In experiments on Cs (Im-3m), the volume is 110.45 Å³/atom (5 K, diffraction).
Task: estimate the vdW-DF2 result for Cs [Im-3m].
Answer: volume 85 Å^3/atom

Experimentally, unstrained NiGe (Pnma) has a volume of 13.40 Å³/atom (diffraction).
Task: estimate the PBEsol result for orthorhombic nickel monogermanide [Pnma] (-0.8% uniaxial strain along [100]).
Answer: volume 13 Å^3/atom

Q: What does PBE+D3(BJ) give for MoReS2Se2 [P3m1]?
A: The volume is 18 Å^3/atom.

As measured, CaF2 (Fm-3m) has a volume of 13.59 Å³/atom (298 K, diffraction).
Task: estimate the PET-MAD-S 1.6+D3(BJ) (machine-learned potential) result for CaF2 [P42/mnm].
Answer: volume 16 Å^3/atom

Task: estimate the MACE-MPA-0 (machine-learned potential) result for YGa3 [Pm-3m].
Answer: volume 20 Å^3/atom

Task: estimate the r2SCAN result for TiSi3O8 [C2/m].
Answer: volume 8 Å^3/atom

As measured, GeO2 (P3221) has a volume of 13.54 Å³/atom (298 K, diffraction).
Q: What does rigid-ion Morse (force field) give for alpha-quartz germanium(IV) oxide?
A: The volume is 17 Å^3/atom.

Q: What does r2SCAN give for ordered Sn0.2Ge0.4Si0.4 [R3m] (at 2 GPa)?
A: The volume is 23 Å^3/atom.

Task: estimate the LDA result for HgBi2TiO6 [P4mm] (at 2 GPa).
Answer: volume 14 Å^3/atom

Q: What does PBE+D3 give for ordered AlAs0.5Sb0.5 [R3m]?
A: The volume is 26 Å^3/atom.

Q: What does PBEsol give for PbWO5 [I4mm]?
A: The volume is 20 Å^3/atom.

Task: estimate the MACE-MPA-0 (machine-learned potential) result for MnNiS2 [Fd-3m].
Answer: volume 15 Å^3/atom

Q: What does PET-MAD-S 1.6+D3(BJ) (machine-learned potential) give for ordered In0.75Ga0.25Te0.25Se0.75 [Pm] (-2.25% biaxial strain in the (001) plane)?
A: The volume is 29 Å^3/atom.

Task: estimate the PBE result for Er4Dy7Mn4Pb9 [Cmmm].
Answer: volume 26 Å^3/atom

Q: What does PET-OMat-S (machine-learned potential) give for Ti2NbN3 [P-3m1]?
A: The volume is 10 Å^3/atom.

Task: estimate the SevenNet-0 (machine-learned potential) result for TiVO3 [R-3] (-2% biaxial strain in the (0001) plane) (remark: not the ground state).
Answer: volume 11 Å^3/atom

Task: estimate the PBE+D3(BJ) result for ZrSnS3Se [P3m1].
Answer: volume 23 Å^3/atom

Task: estimate the PBE result for MoMn4SiC [Cmc21].
Answer: volume 11 Å^3/atom

Q: What does PET-MAD-S 1.6 (machine-learned potential) give for Pb2Hf2P3Cl3 [P-6m2]?
A: The volume is 23 Å^3/atom.

In experiments on unstrained CuInS2 (I-42d), the volume is 21.22 Å³/atom (diffraction).
Q: What does PBE give for chalcopyrite CuInS2 [I-42d] (-1% biaxial strain in the (100) plane)?
A: The volume is 22 Å^3/atom.

Task: estimate the PBEsol result for CsTlPb2F6 [R3].
Answer: volume 21 Å^3/atom

Task: estimate the SevenNet-l3i5 (machine-learned potential) result for epsilon-Hf3N2 (+2% biaxial strain in the (0001) plane).
Answer: volume 14 Å^3/atom

Task: estimate the PBE result for RhCo4Ni [Cm] (+2% biaxial strain in the (001) plane).
Answer: volume 12 Å^3/atom

Q: What does CHGNet 0.3.0 (machine-learned potential) give for Ti4H5 [P-42m] (+1.5% biaxial strain in the (001) plane)?
A: The volume is 9 Å^3/atom.

Q: What does LDA give for ordered In0.5Ga0.5As0.5Sb0.5 [P3m1] (-0.8% biaxial strain in the (10-10) plane)?
A: The volume is 27 Å^3/atom.

Measurements on ZnGeN2 (Pna21) find a volume of 11.40 Å³/atom (diffraction).
Task: estimate the PET-MAD-S 1.6 (machine-learned potential) result for zinc germanium dinitride [P3m1].
Answer: volume 12 Å^3/atom

Q: What does PBE+D3(BJ) give for epsilon-indium(II) selenide (-2% biaxial strain in the (0001) plane)?
A: The volume is 28 Å^3/atom.

Q: What does PBEsol give for ordered Si0.5Ge0.5 [P-6m2] (-2% uniaxial strain along [11-20])?
A: The volume is 21 Å^3/atom.

Task: estimate the MACE-MPA-0+D3(BJ) (machine-learned potential) result for Zn4SSe3 [Cm] (Cm order with 46% unlike pairs).
Answer: volume 22 Å^3/atom

As measured, unstrained NiSb (P63/mmc) has a volume of 17.22 Å³/atom (diffraction).
Task: estimate the r2SCAN result for breithauptite (nickel monoantimonide) [P63/mmc] (-1% biaxial strain in the (0001) plane).
Answer: volume 17 Å^3/atom

Q: What does PET-OMat-S (machine-learned potential) give for Ru4PtNi3 [P4/mmm]?
A: The volume is 13 Å^3/atom.

Q: What does MACE-MPA-0 (machine-learned potential) give for WRuIrCo [Pmmm] (+1.5% uniaxial strain along [100])?
A: The volume is 14 Å^3/atom.